Calculated properties

1. VIrSi2 in Pmc2_1, #26, -3% biaxial strain in the (001) plane: rev-vdW-DF2 N(E) within ~0.2 eV of EF 0.537 states/eV per atom
2. TaW2CN2 in P3m1, #156: PBEsol N(E) within ~0.2 eV of EF 0.310 states/eV per atom, isotropically averaged Drude plasma energy 4.385 eV, Drude ħω_p (ab-plane component) 4.653 eV, Drude plasma energy ħω_p along the c axis 3.790 eV, ρ0λ averaged over transport directions 12.95 10⁻¹⁶ Ω m², product of resistivity and electron mean free path in the ab plane 11.79 10⁻¹⁶ Ω m²
3. Si5C4Ge in Imm2, -1% uniaxial strain along [010]: r2SCAN N(E) within ~0.2 eV of EF 0.069 states/eV per atom, energy difference ΔE with respect to the unstrained lattice 1.239 meV per atom, longitudinal stress in uniaxial tension (+) or compression (−) -3.395 GPa
4. LaPd2Ge2 in I4/mmm, #139: MS2 N(E) within ~0.2 eV of EF 0.534 states/eV per atom
5. PdNiSi2 in Pmn2_1, #31, +2% uniaxial strain along [001]: r2SCAN N(E) within ~0.2 eV of EF 0.246 states/eV per atom
6. Hf2NbN3 in P-3m1, +4.5% uniaxial strain along [0001], other dimensions held: PBEsol N(E) within ~0.2 eV of EF 0.340 states/eV per atom, longitudinal stress in uniaxial tension (+) or compression (−) 19.01 GPa
7. MoReS4 in P-6m2, #187: r2SCAN N(E) within ~0.2 eV of EF 0.382 states/eV per atom, DOS spin polarization near EF 65.69 %, largest single-site spin moment (m_max) 0.813 Bohr magnetons
8. Hf5C2N3 in I4/mmm, #139, -2.4% uniaxial strain along [001]: PBEsol N(E) within ~0.2 eV of EF 0.229 states/eV per atom, energy difference ΔE with respect to the unstrained lattice 13.54 meV per atom, longitudinal stress in uniaxial tension (+) or compression (−) -15.90 GPa
9. body-centered cubic Ta: revPBE N(E) within ~0.2 eV of EF 1.368 states/eV per atom, average Fermi velocity 5.775 10⁵ m/s
10. FeAg in R-3m, #166: PBE N(E) within ~0.2 eV of EF 0.908 states/eV per atom, average Fermi velocity 3.830 10⁵ m/s, DOS spin polarization near EF -67.79 %, largest single-site spin moment (m_max) 2.832 Bohr magnetons
11. WPt in P4/mmm, -1.5% uniaxial strain along [110]: PBE N(E) within ~0.2 eV of EF 0.722 states/eV per atom, average Fermi velocity 4.595 10⁵ m/s, energy difference ΔE with respect to the unstrained lattice 2.320 meV per atom, longitudinal stress in uniaxial tension (+) or compression (−) -3.075 GPa
12. Zn4AsI5 in I4/mmm: vdW-DF-C09 (remark: doubtful) N(E) within ~0.2 eV of EF 0.235 states/eV per atom
13. TiWCoAl in Pmmm, #47: PBEsol N(E) within ~0.2 eV of EF 1.069 states/eV per atom, average Fermi velocity 3.098 10⁵ m/s
14. hcp Zn: PBEsol N(E) within ~0.2 eV of EF 0.182 states/eV per atom, average Fermi velocity 14.54 10⁵ m/s, temperature of fusion (T_fus) 673.1 K; vs observed: melting point 693 K (commercially pure)
15. Zr2RuNb2N5 in R3m, #160: r²SCAN+rVV10 (remark: doubtful) N(E) within ~0.2 eV of EF 0.261 states/eV per atom
16. VNbO4 in Cmmm, #65, +2% biaxial strain in the (100) plane: LAK N(E) within ~0.2 eV of EF 0.459 states/eV per atom, DOS spin polarization near EF 98.76 %, largest single-site spin moment (m_max) 1.800 Bohr magnetons
17. NiAl2 in I4/mmm, #139: PBEsol N(E) within ~0.2 eV of EF 0.271 states/eV per atom, average Fermi velocity 7.685 10⁵ m/s
18. CeRu2Si2 in I4/mmm, #139, -3% uniaxial strain along [100]: PBEsol (remark: doubtful) N(E) within ~0.2 eV of EF 1.130 states/eV per atom, largest single-site spin moment (m_max) 0.000 Bohr magnetons
19. Fe2IrNi5 in I4/mmm, #139: revTPSS N(E) within ~0.2 eV of EF 0.749 states/eV per atom, DOS spin polarization near EF -36.81 %, largest single-site spin moment (m_max) 2.967 Bohr magnetons
20. TiAl in P-6m2, #187, +0.8% biaxial strain in the (11-20) plane: LDA N(E) within ~0.2 eV of EF 1.273 states/eV per atom, average Fermi velocity 2.892 10⁵ m/s
21. Hf2NbO6 in P-3m1, -3% biaxial strain in the (0001) plane: PBEsol N(E) within ~0.2 eV of EF 0.532 states/eV per atom, energy difference ΔE with respect to the unstrained lattice 18.46 meV per atom, direction-averaged in-plane stress σip (positive for tension) -10.14 GPa
22. TiHfCN in R3m, #160: PBE N(E) within ~0.2 eV of EF 0.297 states/eV per atom, average Fermi velocity 6.676 10⁵ m/s
23. rock-salt CrN in Fm-3m, #225: PW91 (remark: not the ground state) N(E) within ~0.2 eV of EF 1.223 states/eV per atom, average Fermi velocity 2.309 10⁵ m/s, DOS spin polarization near EF 63.30 %, largest single-site spin moment (m_max) 1.959 Bohr magnetons; vs observed: ordered moment 2.4 μB (for Cr, in the orthorhombic phase below the Néel point, by neutron diffraction)
24. AuLiGa2 in Fm-3m, #225: MS2 N(E) within ~0.2 eV of EF 0.279 states/eV per atom, average Fermi velocity 10.61 10⁵ m/s
25. Hf6GaPb in Pm-3, #200: LDA (VWN) N(E) within ~0.2 eV of EF 1.055 states/eV per atom
26. CoB in Pnma, #62, +2% uniaxial strain along [100]: PBEsol (remark: doubtful) N(E) within ~0.2 eV of EF 0.230 states/eV per atom
27. CeMg in Pm-3m, #221, +0.8% uniaxial strain along [001]: PBEsol (remark: doubtful) N(E) within ~0.2 eV of EF 3.871 states/eV per atom
28. TmN in Fm-3m: r²SCAN+D4 (remark: not the ground state) N(E) within ~0.2 eV of EF 2.246 states/eV per atom, average Fermi velocity 1.007 10⁵ m/s, DOS spin polarization near EF -98.77 %, largest single-site spin moment (m_max) 1.797 Bohr magnetons
29. NbMoN2 in P-6m2: PBEsol N(E) within ~0.2 eV of EF 0.403 states/eV per atom
30. Th3B2C3 in P2/m, #10, -1% uniaxial strain along [001]: PBEsol N(E) within ~0.2 eV of EF 0.375 states/eV per atom, energy difference ΔE with respect to the unstrained lattice 1.710 meV per atom, longitudinal stress in uniaxial tension (+) or compression (−) -3.546 GPa
31. NiAs-type MoN in P63/mmc, -4.5% uniaxial strain along [1-100]: PBEsol N(E) within ~0.2 eV of EF 0.501 states/eV per atom, average Fermi velocity 6.590 10⁵ m/s
32. MnP-type NiGe, +1.6% biaxial strain in the (001) plane, other dimensions held: PBEsol N(E) within ~0.2 eV of EF 0.297 states/eV per atom